formula  symmetry  case  method  remark  result  experiment
GeF<sub>2</sub> (germanium(II) fluoride)  P2<sub>1</sub>2<sub>1</sub>2<sub>1</sub>, no. 19  -4.5% biaxial strain in the (100) plane  rev-vdW-DF2  -  m<sub>h</sub>* (harmonic average over directions) 2.084 m0; strain energy E<sub>s</sub> 4.920 meV per atom; average in-plane stress (tensile positive) -0.953 GPa  -
BaSnGe<sub>3</sub>O<sub>9</sub>  P-6c2, no. 188  -  DFT-PBEsol  doubtful  m<sub>h</sub>* (harmonic average over directions) 4.342 m0  -
2H-tungsten(IV) selenide  -  -0.75% biaxial strain in the (0001) plane  DFT-r2SCAN  -  m<sub>h</sub>* (harmonic average over directions) 0.877 m0  WSe2 (monolayer, P63/mmc): hole mass = 0.45 m_e (monolayer, temperature dependence of Shubnikov-de Haas oscillation amplitude)
InScO<sub>3</sub>  P3m1, no. 156  +2.4% biaxial strain in the (11-20) plane, other dimensions held  DFT-r2SCAN  doubtful  m<sub>h</sub>* (harmonic average over directions) 1.211 m0; strain energy E<sub>s</sub> 12.32 meV per atom  -
ecandrewsite (zinc metatitanate)  -  -  DFT (LDA)  -  m<sub>h</sub>* (harmonic average over directions) 1.440 m0  -
AgLiSO<sub>4</sub>  P6<sub>3</sub>, no. 173  -  PBEsol+D3  -  m<sub>h</sub>* (harmonic average over directions) 3.304 m0  -
Janus SnSSe  P3m1, no. 156  -  DFT (LDA)  -  m<sub>h</sub>* (harmonic average over directions) 0.588 m0  -
Sn<sub>3</sub>ZnO<sub>4</sub>  P4mm, no. 99  -  DFT (LDA)  -  m<sub>h</sub>* (harmonic average over directions) 0.438 m0  -
In3TeSeS  Cm  +2% biaxial strain in the (100) plane  PBE+D3(BJ)  -  m<sub>h</sub>* (harmonic average over directions) 0.190 m0; strain energy E<sub>s</sub> 3.336 meV per atom; average in-plane stress (tensile positive) 0.829 GPa  -
WCrO<sub>6</sub>  P2<sub>1</sub>/m, no. 11  -  DFT (LDA)  -  m<sub>h</sub>* (harmonic average over directions) 1.682 m0  -
CdSnMgO<sub>3</sub>  Pmm2, no. 25  -  TPSS  -  m<sub>h</sub>* (harmonic average over directions) 1.525 m0  -
Tl2InSbS4  P-42c  -  PW91  -  m<sub>h</sub>* (harmonic average over directions) 0.643 m0  -